{"formula": "CaTaO3 (calcium tantalum oxide)", "sg": "P4/mbm", "xc": "HISS+SOC", "volume per atom [A^3/atom]": 12.2}
{"formula": "tin tetrabromide (SnBr4)", "sg": "I-42m", "xc": "PBEsol+D3", "volume per atom [A^3/atom]": 32.3, "experimental value": "SnBr4 (P21/c): volume 38.96 Å³/atom (diffraction)"}
{"formula": "GePb2SiC3Sn", "sg": "P1", "xc": "PBEsol", "volume per atom [A^3/atom]": 17.9}
{"formula": "Hf4N", "sg": "Pm-3m", "case": "-1.5% uniaxial strain along [001]", "xc": "PET-OMat-S (machine-learned potential)", "volume per atom [A^3/atom]": 18.2}
{"formula": "Ag2ZrCl6", "sg": "R-3", "case": "+1% biaxial strain in the (0001) plane", "xc": "rVV10", "volume per atom [A^3/atom]": 25.0}
{"formula": "GaAl6As5Bi2", "sg": "R3m", "xc": "GFN1-xTB (tight binding)", "volume per atom [A^3/atom]": 25.9}
{"formula": "CsInRuH6 (cesium indium ruthenium hydride)", "sg": "P312", "xc": "LDA", "volume per atom [A^3/atom]": 13.7}
{"formula": "LiAgGa2Se4 (lithium silver gallium selenide)", "sg": "I-4", "xc": "N12", "volume per atom [A^3/atom]": 23.8}
{"formula": "lutetium nitride (LuN)", "sg": "F-43m", "xc": "MS2", "volume per atom [A^3/atom]": 16.4, "experimental value": "LuN (Fm-3m): volume 13.53 Å³/atom (diffraction)"}
{"formula": "SnGeSi", "sg": "P3m1", "xc": "PBEsol", "volume per atom [A^3/atom]": 25.5}
{"formula": "Ge6SSeTe4", "sg": "P3m1", "case": "-1% isotropic strain within the (0001) plane", "xc": "r²SCAN+rVV10", "volume per atom [A^3/atom]": 25.1}
{"formula": "Mg2TaIn intermetallic", "sg": "P4/mmm", "xc": "SOGGA11", "volume per atom [A^3/atom]": 20.7}
{"formula": "rock salt thallium(I) bromide", "xc": "r2SCAN", "volume per atom [A^3/atom]": 37.4, "experimental value": "TlBr (Pm-3m): volume 31.52 Å³/atom (diffraction)"}
{"formula": "NaLiMgCl4", "sg": "P2/m", "xc": "r2SCAN", "volume per atom [A^3/atom]": 21.7}
{"formula": "Fr2AgGaF6 (francium silver gallium fluoride)", "sg": "Fm-3m", "case": "-1.5% isotropic strain within the (111) plane", "xc": "r²SCAN+D3(BJ)-ATM", "volume per atom [A^3/atom]": 17.2}
{"formula": "10H-silicon carbide", "sg": "P3m1", "case": "under 12 GPa", "xc": "optB86b-vdW", "volume per atom [A^3/atom]": 9.9, "experimental value": "SiC (P3m1) at ambient pressure: volume 10.34 Å³/atom (diffraction)"}